Simulation summary

formula, space group, case, method, remark, result, experiment
RePdP6, C2/m, -, DFT (r2SCAN), -, net magnetic moment 0.0 μB per atom, -
LiIr, P-6m2, -, DFT (r2SCAN), -, phonon-limited resistivity at 300 K along the best direction 6.66 μΩ cm; ratio of the highest to the lowest resistivity by direction 286.08; phonon-limited resistivity at 77 K by Ziman's formula in r2SCAN 1.76 μΩ cm; rise of the phonon-limited resistivity with temperature at 300 K in r2SCAN 0.354 % per K; Drude lifetime of the electrons at 300 K in r2SCAN 9.4 fs; plasma energy in r2SCAN 7.23 eV, -
RbB2F7, P1, -, "HSE06, on the structure from r²SCAN, of the electrons alone", -, refractive index in HSE06 1.311; birefringence in HSE06 0.012, -
ZnGe2Se3, R3m, -, r²SCAN+rVV10, -, formation energy -0.4 eV per atom, -
rhenium aluminum silicide ReAlSi, I4mm, -, hybrid DFT (HSE06), -, calculated least direct gap 1.40 eV, -
silver tantalum niobium oxide Ag2TaNbO6, P2_1, -, DFT (r2SCAN), -, density 7.98 g/cm³; energy above competing phases 11 meV/atom; cohesive energy 5.87 eV/atom, -
tungsten manganese boride W2MnB2, P4/mbm, -, DFT (r2SCAN), -, largest atomic moment 2.42 μB; magnetisation 0.00 T; size of the spin polarisation at Fermi level 0.0 %; lead of parallel spins over the best other order -36 meV per magnetic atom, -
lithium bismuth tantalum oxide LiBi2TaO6, R3, -, DFT (r2SCAN), -, density 8.73 g/cm³; cohesive energy 5.16 eV/atom, -
zinc gallium titanium nitride ZnGa2TiN4, Pmn2_1, -, DFT (r2SCAN), -, formation energy -0.8 eV per atom, -
titanium silicon carbide MAX phase, -, -, DFT (r2SCAN), -, width of the hyperbolic range of photon energy 0.00 eV; chroma C* 2; lightness L* 77; redness a* 0.00; yellowness b* 2; least plasma energy over polarisations 4.02 eV, -
WMoSe2S2, P-6m2, start: r²SCAN, GW (G0W0 from r²SCAN), -, calculated band gap 1.0 eV, "WMoSe2S2 (alloy, P63/mmc): optical gap = 1.74 eV (nanostructure, UV-Vis absorbance)"
Li2MnF5, C2/c, -, r²SCAN+U, -, net magnetic moment 0.0 μB per atom, -
LiRaCl3, P4/mbm, -, DFT (r2SCAN), -, net magnetic moment 0.0 μB per atom, -
cesium rubidium selenide CsRbSe, P4/nmm, -, DFT-PBEsol, -, volume 41 Å³ per atom, -
TaRuRh2 intermetallic, P4/mmm, -, DFT (r2SCAN), -, formation energy -0.5 eV per atom, -
B11 AgZr, -, -, DFT (r2SCAN), -, formation energy -0.1 eV per atom, -
calcium tin fluoride CaSnF6, Fm-3m, -, r²SCAN+rVV10, without LO-TO splitting, highest zone-center phonon frequency 636 cm⁻¹, -
rhombohedral antimony selenide, -, -, hybrid DFT (HSE06), -, calculated least direct gap 0.38 eV, "Sb2Se3 (phase not stated): smallest direct gap = 1.17 eV (polycrystal, stoichiometric)"
YCdSn3P5, R3m, -, "r²SCAN, for the best-conducting or the mean polarisation", -, energy of the lowest plasmon for the best-conducting or the mean polarisation 16.33 eV, -
Cs2HfF6, Amm2, -, DFT (r2SCAN), -, formation energy -3.6 eV per atom, -
TeCl3F3, R3, -, r²SCAN+D4, -, formation energy -1.4 eV per atom, -
tetragonal Pb2CsBr5, -, -, r²SCAN+rVV10, -, net magnetic moment 0.0 μB per atom, -
NaTl2ScBr6, Fm-3m, -, DFT (r2SCAN), -, electron mass in the lightest direction 3.077 mₑ; electron mass in the heaviest direction 3.077 mₑ; density-of-states mass of the electrons 6.464 mₑ; electrons' distance to the next band at their edge 0.00 eV; hole mass in the lightest direction 1.593 mₑ; hole mass in the heaviest direction 1.593 mₑ, -
Cs2HF, P4/mmm, -, DFT (r2SCAN), -, calculated band gap 3.4 eV, -
La7Ge2As5, Cmmm, -, "PBEsol, Reuss's bound at 300 K", -, Reuss bulk modulus at 300 K by PBEsol 65.5 GPa, -
K2TeOF4, Cmcm, -, hybrid DFT (HSE06), -, calculated band gap 6.4 eV, -
YZn5 intermetallic, P6/mmm, -, DFT (r2SCAN), -, formation energy -0.3 eV per atom, -
PdGa, Pm-3m, -, DFT (r2SCAN), -, width of the hyperbolic range of photon energy 0.00 eV; chroma C* 10; lightness L* 78; redness a* 6; yellowness b* 7; least plasma energy over polarisations 7.51 eV, -
strontium palladium antimonide SrPd2Sb2, P4/nmm, -, DFT (r2SCAN), -, share of sunlight that a flat surface absorbs 39 %; plasmonic quality −ε1/ε2 at 633 nm 0.87; reflectance at 633 nm 62 %; transmittance of daylight through a film 10 nm thick 57 %; contrast of the reflectance between polarisations at 633 nm 4 points; ratio of the second-greatest to the greatest of the three principal plasma energies 1, -
K2TaNbO6, R3m, -, DFT (r2SCAN), -, formation energy -2.9 eV per atom, -
LiLaSn2 intermetallic, Cmcm, -, DFT-PBEsol, -, resistivity at 300 K of a square wire 8 nm wide 61.8 μΩ cm, -
HfSiSe, P4/nmm, -, DFT-PBEsol, -, volume 18 Å³ per atom, volume = 18.27 Å³/atom (diffraction)